Simulation summary

## α-cristobalite germanium oxide, (110) biaxial strain, ε = +3%
DFT-LDA results
volume: 14.3 Å³/atom
experiment: unstrained GeO2 (P42/mnm): volume = 9.20 Å³/atom (diffraction)

## ZnHgS2 (Pmn21), +0.75% biaxial strain in the (001) plane
PET-OMAD-S (machine-learned potential) results
volume: 23.2 Å³/atom